DFT results

| Formula | Symmetry | Case | Theory | Result | expt. |
|---|---|---|---|---|---|
| InGaAlP₃ | #156 | - | PET-OMat-S (machine-learned potential) | second-order elastic constant C44 35.76 GPa; ν (Hill average) 0.262; empirical Vickers hardness estimate 6.054 GPa; polycrystalline longitudinal elastic wave velocity v_l 5.783 km s⁻¹; polycrystalline transverse sound velocity 3.282 km s⁻¹; θ_D from the mean sound velocity 384.1 K | - |
| 2H-Ge | - | at 6 GPa | DFT (PBEsol) | second-order elastic constant C44 39.69 GPa; ν (Hill average) 0.277; polycrystalline longitudinal elastic wave velocity v_l 5.334 km s⁻¹; polycrystalline transverse sound velocity 2.961 km s⁻¹; θ_D from the mean sound velocity 355.1 K | Ge (Fd-3m) at ambient pressure: Poisson's ratio 0.207 (isotropic average of measured elastic constants), longitudinal speed of sound 5.18 km/s (293 K), transverse speed of sound 3.26 km/s, Debye temperature 360 K (approximate value) |
| zinc-blende ZnO | - | at 10 GPa | DFT (PBEsol) | second-order elastic constant C44 51.80 GPa; ν (Hill average) 0.427; polycrystalline longitudinal elastic wave velocity v_l 6.140 km s⁻¹; polycrystalline transverse sound velocity 2.197 km s⁻¹; θ_D from the mean sound velocity 333.1 K | ZnO (P63mc) at ambient pressure: Poisson's ratio 0.35, longitudinal speed of sound 5.96 km/s (Voigt-Reuss-Hill average of measured elastic constants); ZnO (wurtzite, P63mc) at ambient pressure: Debye temperature 419.1 K (298 K, from elastic constants, Hill average of single-crystal elastic constants, ultrasonic pulse); ZnO (zincite, P63mc) at ambient pressure: transverse speed of sound 2.95 km/s |
| TiMoSi | #156 | - | DFT (r2SCAN) | second-order elastic constant C44 56.07 GPa; direction-averaged Drude plasma frequency 3.752 eV; unscreened plasma energy in the basal plane 3.907 eV; Drude plasma energy ħω_p along the c axis 3.423 eV; product of resistivity and electron mean free path, averaged over directions 16.00 10⁻¹⁶ Ω m²; basal-plane ρλ 13.51 10⁻¹⁶ Ω m² | - |
| ReAl₂ | #194 | - | PET-OMat-S (machine-learned potential) | second-order elastic constant C44 168.4 GPa; ν (Hill average) 0.309 | - |
| Heusler HfNi₂Al | #225 | - | DFT (LDA) | second-order elastic constant C44 50.64 GPa; ν (Hill average) 0.379; polycrystalline longitudinal elastic wave velocity v_l 5.022 km s⁻¹; polycrystalline transverse sound velocity 2.218 km s⁻¹; θ_D from the mean sound velocity 315.0 K | Debye temperature 287 K (Heusler) |
| wurtzite InN | P63mc | - | DFT (PBEsol) | second-order elastic constant C44 47.80 GPa; ν (Hill average) 0.324; empirical Vickers hardness estimate 8.152 GPa; polycrystalline longitudinal elastic wave velocity v_l 5.478 km s⁻¹; polycrystalline transverse sound velocity 2.797 km s⁻¹; θ_D from the mean sound velocity 374.2 K | Vickers hardness 11.2 GPa, Debye temperature 660 K (298 K); InN (P63mc): C44 55 GPa (film, grazing-incidence inelastic x-ray scattering) |
| CaCP₂ | #166 | - | DFT (PBEsol) | second-order elastic constant C44 -1.88 GPa | - |